## Al$_2$Rh$_2$Sn (P$\bar{3}$m1, #164)
PET-OMAD-S (machine-learned potential) results
second-order elastic constant C$_{44}$: 46.18 GPa
Poisson's ratio (Hill): 0.329
speed of sound (longitudinal, polycrystalline): 5.404 km s⁻¹
polycrystalline transverse sound velocity: 2.726 km s⁻¹
θ$_D$ from the mean sound velocity: 357.0 K

## Al$_5$As$_3$InP$_3$ (P3m1, #156), uniaxial [11$\bar{2}$0] strain of -2.25%
DFT (PBEsol) results
ΔE vs. the undeformed cell: 3.940 meV atom⁻¹
tension-positive uniaxial stress: -2.506 GPa

## LaPdCuZn (R3m)
HISS+SOC results
density of electronic states g(E) within roughly 0.2 eV on either side of the Fermi level: 0.465 states/eV per atom
mean Fermi velocity ⟨v$_F$⟩: 6.119 10⁵ m/s

## AlAsHf$_3$ (Cmcm, #63)
HSE06 hybrid DFT results
calculated VBM–CBM gap: 0.00 eV

## AgAlTe$_4$Zn$_2$ (I$\bar{4}$2m, #121)
MACE-MPA-0 (machine-learned potential) results
softest optical mode frequency at q = 0 (negative if unstable): 38.26 cm⁻¹

## MoO$_6$V$_2$ (P$\bar{3}$1m, #162), +3.6% biaxial strain in (0001), no Poisson relaxation
r2SCAN meta-GGA results
density of electronic states g(E) within roughly 0.2 eV on either side of the Fermi level: 0.318 states/eV per atom
spin polarization ratio near the Fermi energy: 100 %
maximum local spin moment: 1.513 μB
ΔE vs. the undeformed cell: 43.55 meV atom⁻¹
mean in-plane stress (negative in compression): 18.35 GPa

## cubic perovskite cesium tin chloride
r2SCAN meta-GGA results
D$_{calc}$: 3.453 g/cc
nearest-neighbor distance averaged over all atoms: 3.012 Å
length of lattice vector a: 5.563 Å
⟨d$_{NN}$⟩ (Sn site, 6-fold coordination): 2.782 Å
lab value: a = 5.589 Å (powder XRD); CsSnCl3 (monoclinic, P21/c): density = 3.46 g/cm³ (single crystal, X-ray density)

## ScZr2Cu3Al3 (Amm2)
PET-MAD-S 1.6 (machine-learned potential) results
volume: 16.5 Å³/atom

## stishovite (silica)
r2SCAN meta-GGA results
volume: 7.8 Å³/atom
lab value: volume = 7.77 Å³/atom (diffraction)

## Au$_6$TiY (P1, #1), P1 atomic arrangement with 67% mixed pairs
DFT (PBEsol) results
volume: 17.8 Å³/atom

## Mg$_5$Y (P4/mmm, #123)
r2SCAN meta-GGA results
D$_{calc}$: 2.427 g/cc
nearest-neighbor distance averaged over all atoms: 3.105 Å
length of lattice vector a: 3.521 Å
lattice parameter c: 11.61 Å
shortest interatomic distance involving Mg: 3.053 Å

## C$_{24}$H$_{18}$NPS (P$\bar{1}$, #2), external pressure of 2 GPa
RS-DDH results
calculated smallest valence-to-conduction band gap at the same k-point: 4.624 eV